We ran r²SCAN+rVV10 on tetragonal VK2CsS4 [P-4, No. 81] and found that its crystallographic density Dx is 2.68 g/cm³, its E_hull (compound itself excluded from the hull) is 74 meV per atom and its cohesive energy of the solid is 3.82 eV/atom.
When orthorhombic rubidium cyanate (RbOCN) [Ima2, No. 46] is calculated with HSE06, the theoretical energy band gap is 6.16 eV.
We ran r2SCAN on triclinic Fe2Na2F13 [P-1, No. 2] and found that its total magnetic moment per atom is 0.00 μB/atom.
We ran r2SCAN on rhombohedral HgCuCaF7 [R-3, No. 148] and found that its crystallographic density Dx is 4.84 g/cm³, its E_hull (compound itself excluded from the hull) is 115 meV per atom and its cohesive energy of the solid is 3.57 eV/atom.
When orthorhombic AuLaBaTe3 [Cmcm, No. 63] is calculated with r²SCAN+rVV10, the crystallographic density Dx is 7.06 g/cm³, the E_hull (compound itself excluded from the hull) is -3 meV per atom and the cohesive energy of the solid is 4.49 eV/atom.
In experiments on BiSCl (Pnma), the formation enthalpy is -207.5 kJ/mol (powder, 298 K, decomposition pressure measurements). We ran vdW-DF3-opt2 on demicheleite-(Cl) (bismuth sulfide chloride) and found that its ΔHf is -0.78 eV/atom.
We ran r²SCAN+rVV10 on trigonal MnBeI [P-3m1, No. 164] and found that its total magnetic moment per atom is 0.00 μB/atom.
We ran r2SCAN on orthorhombic SnPtLa [Imm2, No. 44] and found that its ΔHf is -1.13 eV/atom.